When Fe₂CoPd in Pmmm is calculated with RPBE, the calculated band-gap energy is 0.0 eV. We ran HSE06@PBE on thortveitite-type Y₂Si₂O₇ and found that its calculated band-gap energy is 6.6 eV. When GeBi₂SeTe₃ in Imm2 is calculated with AM05, the calculated band-gap energy is 0.0 eV. We ran HSE06@PBE on Ba2ZrSnO6 in P4/mmm (+1.2% biaxial strain in the (110) plane) and found that its calculated band-gap energy is 5.0 eV. Measurements on unstrained BaZr0.5Sn0.5O3 (alloy, Pm-3m) find a band gap of 4.2 eV (UV-vis diffuse reflectance at room temperature). We ran HSE06@PBE on 2H-AlN and found that its calculated band-gap energy is 5.5 eV. When AlN (P63mc) is measured, the band gap is 6.02 eV. We ran TPSS on ScGaN2 in R-3m and found that its calculated band-gap energy is 1.5 eV. When Hf₂ZrTiO₈ in P-42m is calculated with DFT (LDA), the calculated band-gap energy is 3.4 eV. When Ge₂SeTe in Pmn2₁ (+1.12% shear deformation between [001] and [010]) is calculated with HSE06@PBE, the calculated band-gap energy is 0.8 eV. We ran PBE+D3(BJ) on 6H-SiC in P63mc and found that its calculated band-gap energy is 2.0 eV. In experiments on it, the band gap is 2.9 eV (6H, 298 K). When Pb₂HfTiO₆ in P4/mmm is calculated with DFT (LDA), the calculated band-gap energy is 1.6 eV. We ran vdW-DF2 on BaSc₂ZrO₆ in R32 and found that its calculated band-gap energy is 3.1 eV. When tetragonal perovskite SrSnO₃ is calculated with mBJ, the calculated band-gap energy is 3.1 eV. Experiment gives SrSnO3 (perovskite, Pnma) an optical gap of 4.06 eV. We ran DFT (LDA) on hexagonal diamond Si (+2.4% [0001] uniaxial strain) and found that its calculated band-gap energy is 0.4 eV. In the lab, unstrained Si (4-layer polytype, P63/mmc) shows a band gap of 1.2 eV (optical transmission). When Pt₃Fe in P4/mmm ((001)-plane biaxial strain: +3.6%) is calculated with DFT (PBE), the calculated band-gap energy is 0.0 eV. When Ba₂ZrTiO₆ in Fm-3m is calculated with DFT (PBE), the calculated band-gap energy is 2.5 eV. In the lab, Ba2ZrTiO6 (alloy, Pm-3m) shows a band gap of 3.3 eV (diffuse reflectance). When matlockite PbFCl ((100)-plane biaxial strain: -2%) is calculated with HSE06@PBE, the calculated band-gap energy is 4.4 eV. Experimentally, unstrained PbFCl (P4/nmm) has an optical gap of 4.59 eV (single crystal, transmission edge).